Simulation summary

CHGNet 0.3.0 (machine-learned potential) predicts that CoNiSi4 in P4/mmm (-1.5% biaxial strain in the (001) plane) has a ΔE vs. the undeformed cell of 2.194 meV per atom and a ⟨σ∥⟩ (tension positive) of -1.732 GPa.

RPBE gives CaF2-type CoSi2 (-2% isotropic strain within the (001) plane) an atomic volume of 12.9 A^3/atom. In the lab, unstrained CoSi2 (Fm-3m) shows a volume of 12.87 Å³/atom (diffraction).

HSE06@PBE predicts that cubic CsPbI3 has a theoretical minimum vertical band gap of 1.875 eV.

rev-vdW-DF2 predicts that SnGeO2 in P4/nmm (+4.5% isotropic strain within the (001) plane) has an atomic volume of 17.0 A^3/atom.

MACE-MPA-0 (machine-learned potential) gives LaNiZn2 in Cmmm (+3.6% uniaxial strain along [010], other dimensions held) a ΔE vs. the undeformed cell of 8.323 meV per atom and a σ (uniaxial, tension positive) of 3.635 GPa.

DFT-PBEsol predicts that GaPO4 in I-4 (+3.6% uniaxial strain along [110], other dimensions held) has a theoretical band-gap energy of 4.76 eV. Experimentally, unstrained GaPO4 (P3121) has a band gap of 7.1 eV.

WC predicts that CoNiGeSi in P21 (-0.8% isotropic strain within the (001) plane) has an atomic volume of 11.5 A^3/atom.

DFT (LDA) predicts that Sr2HfTaO6 in C2/m (remark: without LO-TO splitting) has an ω_max(Γ) of 832 cm⁻¹.

SevenNet-l3i5 (machine-learned potential) predicts that ZrRh3B2 in P6/mmm has a ΔHf of -0.60 eV/atom.

WC predicts that wurtzite GaAs in P63mc has an atomic volume of 23.0 A^3/atom. Experimentally, GaAs (F-43m) has a volume of 22.59 Å³/atom (diffraction).

DFT-r2SCAN gives Nb4C3N in Pm-3m an atomic volume of 11.3 A^3/atom.

PET-MAD-S 1.6 (machine-learned potential) gives InAl2P2As in P3m1 a frequency of the lowest Γ-point optical mode (negative values denote imaginary frequencies) of 56.84 cm⁻¹.

EAM (force field) gives CoAuAl3 in P3m1 (ε_[0001] = +1%, uniaxial) a ΔE vs. the undeformed cell of 0.417 meV per atom and a σ (uniaxial, tension positive) of 0.750 GPa.

DFT-r2SCAN predicts that GeSnO4 in P-6m2 has an electron effective mass of 0.33 m_e.

MACE-MPA-0 (machine-learned potential) predicts that Fe4CoMn2Ni in R3m has a frequency of the lowest Γ-point optical mode (negative values denote imaginary frequencies) of 120.0 cm⁻¹.

DFT-PBE predicts that Pb3ZrHf2O9 in P-3m1 has a theoretical band-gap energy of 2.40 eV.